Calculated properties

Formula  Space group  Case  experiment  Method  Remark  Result
tetragonal TiSrO3  I4/mcm, tetragonal  [110], [001] shear strain component = +4.5%  -  rigid-ion Morse (force field)  doubtful  strain energy per atom 9.634 meV/atom; shear stress 5.695 GPa
WC-type TaN  -  -2.4% equibiaxial strain in (0001)  unstrained TaN (P-6m2): a = 2.94, c = 2.89 Å (single crystal, single-crystal XRD); unstrained TaN (ε, hexagonal, P-62m): density = 14.3 g/cm³  DFT-PBEsol  -  lattice constant a 2.854 Å; lattice parameter c 2.898 Å; crystal density 15.84 g cm⁻³; mean distance to the closest neighbouring atom 2.194 Å; min. Ta–1NN distance 2.194 Å; longest Ta–neighbour distance in the first coordination sphere 2.194 Å
VHfSe4  P2/m, monoclinic  +1.5% equibiaxial strain in (100)  -  PBE+D3(BJ)  -  maximum local spin moment 1.265 Bohr magnetons; strain energy per atom 3.729 meV/atom; direction-averaged in-plane stress σip (positive for tension) 1.864 GPa
SiO2  I4/mmm, tetragonal  external pressure of 3 GPa  SiO2 (amorphous): electron mass = 0.5 m_e (film, tunnelling effective mass, thermally grown thin oxide, Fowler-Nordheim tunnelling)  PBE+D3  -  CBM effective mass 1.12 mₑ
AlRu8Ti3  R3m, rhombohedral  -  -  DFT-PBEsol  -  V/N 15 Å3/atom
CrAg3Y2F12  P3, trigonal  -  -  DFT-r2SCAN  -  maximum local spin moment 2.910 Bohr magnetons
ZrVN2  P-6m2  at 7.5 GPa  -  DFT (LDA)  -  density of electronic states g(E) within roughly 0.2 eV on either side of the Fermi level 0.468 states/eV per atom; ⟨vF⟩ 3.170 10⁵ m/s
ordered Sn0.1Si0.9  I-4m2, tetragonal  uniaxial strain ε = +0.5% along [001]  -  PBE0  -  calculated bandgap energy 1.5 eV
MgZn3O4  Amm2  +2.25% uniaxial strain along [001], other dimensions held  Mg0.25Zn0.75O (alloy, wurtzite, P63mc): band gap = 3.8 eV (film, 300 K, optical absorption)  HSE06@PBE  -  calculated bandgap energy 2.9 eV
CdZnS2  P3m1  +1.5% uniaxial strain along [1-100], other dimensions held  -  WC  -  CBM effective mass 0.13 mₑ
In3GaSe3S  P3m1  -1.6% biaxial strain in the (0001) plane  -  PBE+D3(BJ)  -  strain energy per atom 4.143 meV/atom; direction-averaged in-plane stress σip (positive for tension) -1.498 GPa
ordered Ge0.25Si0.75C  P3m1, trigonal  -  -  GFN1-xTB (tight binding)  -  V/N 12 Å3/atom
Bi2Sb2S3Te3  R3m  +3% biaxial strain in the (001) plane  -  DFT (LDA)  -  strain energy per atom 13.36 meV/atom; direction-averaged in-plane stress σip (positive for tension) 2.492 GPa
NbZr2CN2  I4mm  -  -  MACE-MPA-0 (machine-learned potential)  -  isotropic shear modulus μ (Hill approximation) 134.7 GPa; Young's modulus E in the Hill approximation 345.3 GPa; elastic stiffness coefficient c11 449.5 GPa; elastic stiffness coefficient c12 216.4 GPa; elastic stiffness coefficient c13 131.9 GPa; elastic stiffness coefficient c33 515.3 GPa
Co2Ag  P-3m1, trigonal  -  -  DFT-PBEsol  -  magnetic moment per atom 1.1 μ_B/atom
SnF2  P42/mnm  -  -  MACE-MPA-0 (machine-learned potential)  doubtful  relative energy E_rel (reference: P212121 structure) 91.38 meV/atom
AlSc3Zn2O8  R-3m, rhombohedral  -  -  mBJ  -  calculated lowest direct bandgap 5.226 eV
InYO3  R32, rhombohedral  -  -  r2SCAN+D3(BJ)  doubtful  directionally averaged hole effective mass (harmonic mean) 1.621 mₑ
PbBr2  P42/mnm, tetragonal  -0.5% equibiaxial strain in (001)  -  DFT-PBEsol  -  ε⊥ (normal to the (001) plane) 0.656 %
ordered AlP0.5As0.5  P-4m2, tetragonal  -  -  MACE-MPA-0 (machine-learned potential)  -  V/N 22 Å3/atom
CsKAgInCl6  I-4m2  -  -  DFT-PBEsol  -  V/N 28 Å3/atom
ordered Hf0.75Zr0.25O2  I-42m, tetragonal  -  -  SevenNet-l3i5+D3(BJ) (machine-learned potential)  -  V/N 11 Å3/atom
ordered Ge2.5Sn0.5N4  Pm, monoclinic  -  -  PET-MAD-S 1.6 (machine-learned potential)  -  bulk modulus 158 GPa
cubic perovskite SnPbO3  -  input space group Pmmm, No. 47  SnPbO3 (Fd-3m): band gap = 2.8 eV (powder, UV-vis diffuse reflectance)  DFT-HSE06  -  calculated lowest direct bandgap 3.762 eV